First-principles data

Q: What does HSE06 hybrid DFT give for tetragonal Be2Mg2STe3 in P-4m2?
A: The theoretical energy band gap is 2.69 eV.

Task: estimate the DFT (PBEsol) result for BeZn2S3 in Imm2 (at 3 GPa) (remark: without LO-TO splitting).
Answer: highest Γ-point phonon frequency 572 1/cm

Q: What does MS2 give for Nb2Ga in I4/mmm?
A: The ΔEf is -0.25 eV atom⁻¹.

Q: What does HSE06 hybrid DFT give for Na2LiRhH6 in P-3m1?
A: The theoretical min. direct gap is 4.238 eV and the reciprocal of the direction-averaged inverse hole effective mass is 1.064 mₑ.

Q: What does DFT-LDA give for Sn2BiSbTe5 in R3m?
A: The lowest zone-centre optic mode frequency (negative when imaginary) is 26.88 1/cm.

Q: What does DFT (PBEsol) give for monoclinic Mg2SnS3O in Cm?
A: The ΔEf is -1.12 eV atom⁻¹.

Q: What does r2SCAN meta-GGA give for orthorhombic NbTaW2Si2 in Fmm2?
A: The density of electronic states g(E) within roughly 0.2 eV on either side of the Fermi level is 0.699 states/eV per atom.

Q: What does r2SCAN-L give for cubic Cu3Ti in Fm-3m?
A: The cell volume per atom is 12.9 Å^3/atom.

Q: What does HSE06 hybrid DFT give for orthorhombic Ti2ZnGa5 in Cmmm?
A: The lowest zone-centre optic mode frequency (negative when imaginary) is 78.80 1/cm.

Q: What does HSE12s give for cubic CdLa3O in Pm-3m?
A: The theoretical energy band gap is 0.00 eV.

Q: What does r2SCAN meta-GGA give for tetragonal NaCaP in P4/nmm?
A: The volumetric mass density is 2.268 g/cm^3, the mean nearest-neighbour distance is 2.905 Å, the unit-cell parameter a is 4.245 Å, the lattice constant c is 7.642 Å and the average distance from the Na site to its 12 nearest neighbors is 3.129 Å.

Q: What does r2SCAN meta-GGA give for hexagonal ScMnPb in P63/mmc?
A: The density of electronic states g(E) within roughly 0.4 eV on either side of the Fermi level is 0.806 states/eV per atom, the spin polarization near the Fermi level is -39.21 %, the arithmetic mean of the Voigt and Reuss shear moduli is 36.82 GPa, the isotropic Young's modulus in the Voigt–Reuss–Hill (VRH) scheme is 93.20 GPa, the C11 is 125.1 GPa and the C12 is 67.80 GPa.

Q: What does r2SCAN meta-GGA give for zincblende BeTe?
A: The mean high-frequency relative permittivity is 6.882, the long-wavelength index of refraction (isotropic average) is 2.623 and the optical birefringence (extraordinary minus ordinary) is 0.000.
As measured, it has an electronic permittivity of 6.9 and a refractive index of 2.65 (at 589 nm).

Q: What does HSEsol+SOC give for orthorhombic ZnAs2 in Pna21?
A: The cell volume per atom is 22.9 Å^3/atom.
In the lab, ZnAs2 (P21/c) shows a volume of 23.29 Å³/atom (diffraction).

Task: estimate the r2SCAN+D3(BJ) result for monoclinic Li2PtO3 in C2/m (10 GPa).
Answer: static dielectric constant κ 12.2

Q: What does DFT (PBEsol) give for tetragonal YHfRuAg in P4mm (remark: without LO-TO splitting)?
A: The highest Γ-point phonon frequency is 181 1/cm.

Task: estimate the DFT-LDA result for ZrN in P-62m.
Answer: density of electronic states g(E) within roughly 0.2 eV on either side of the Fermi level 0.688 states/eV per atom

Q: What does PET-OMat-S (machine-learned potential) give for monoclinic CrCo2Ni2 in C2/m?
A: The arithmetic mean of the Voigt and Reuss shear moduli is 107.1 GPa, the isotropic Young's modulus in the Voigt–Reuss–Hill (VRH) scheme is 266.1 GPa, the maximum zone-centre vibrational frequency of the computational cell is 265.6 1/cm, the ΔH_mix relative to CrCo4 (I4/m) and CrNi4 (I4/m) is 15.77 meV per atom, the Hill-averaged Poisson ratio is 0.242 and the longitudinal acoustic velocity (polycrystalline average) is 5.971 km/s.

Task: estimate the HSE06+BSE result for InGaS2 in Pmn21 (-1.6% uniaxial strain along [010]).
Answer: index of refraction n at a wavelength of 589 nm accounting for electron-hole attraction 3.217

Q: What does DFT (PBEsol) give for CuAsO4 in I-4?
A: The CBM effective mass is 2.86 mₑ.

Task: estimate the SevenNet-l3i5 (machine-learned potential) result for orthorhombic TiTaB2 in Amm2.
Answer: lowest zone-centre optic mode frequency (negative when imaginary) 209.4 1/cm

Q: What does SevenNet-l3i5 (machine-learned potential) give for orthorhombic InAl4P3As2 in Imm2?
A: The bulk modulus is 71 GPa.

Q: What does HSE06 hybrid DFT give for monoclinic KHS in P21/m (+2.4% biaxial strain parallel to (001), zero out-of-plane strain)?
A: The theoretical min. direct gap is 4.254 eV.

Task: estimate the optB88-vdW result for trigonal HfZrSe2Te2 in P3m1.
Answer: lowest zone-centre optic mode frequency (negative when imaginary) 10.86 1/cm